Simulation summary

TmPt in Pm-3m; DFT (PBE); cell volume per atom: 20.5 A^3/atom
MnInCl₃ in Pm-3m; r2SCAN+U; cell volume per atom: 25.4 A^3/atom
half-Heusler ScPdBi in F-43m; r2SCAN meta-GGA; cell volume per atom: 22.6 A^3/atom
Mn₃Fe₂O₈ in C2/m; PBE+U; cell volume per atom: 12.1 A^3/atom
Lu₂NiBC₂ in P4/nmm; r2SCAN meta-GGA; cell volume per atom: 12.5 A^3/atom
NaCo3Se6 in Cm; r2SCAN meta-GGA; cell volume per atom: 22.0 A^3/atom
Ta2NS2 in R-3m; r2SCAN+rVV10; cell volume per atom: 15.5 A^3/atom
magnesium tetraphosphide (MgP₄) in P2₁/c; r2SCAN meta-GGA; cell volume per atom: 19.7 A^3/atom [experiment: volume 19.46 Å³/atom (diffraction)]
Sr2VO3Br in Pmmn; r2SCAN+U+rVV10; cell volume per atom: 16.7 A^3/atom
Ta₃CN in Cmcm; r2SCAN+rVV10; cell volume per atom: 12.2 A^3/atom
K₂Pt in Fm-3m; r2SCAN meta-GGA; cell volume per atom: 35.8 A^3/atom
LuY₂H₄ in P-3m1; r2SCAN meta-GGA; cell volume per atom: 14.5 A^3/atom
Ta₄FeP in P4/nbm; r2SCAN meta-GGA; cell volume per atom: 15.6 A^3/atom
GdBiBr6 in R3; r2SCAN+rVV10; cell volume per atom: 35.1 A^3/atom
BaAlBO₄ in P3c1; r2SCAN meta-GGA; cell volume per atom: 12.7 A^3/atom
Sr₂NiFeO₆ in Fm-3m; r2SCAN+U; cell volume per atom: 11.2 A^3/atom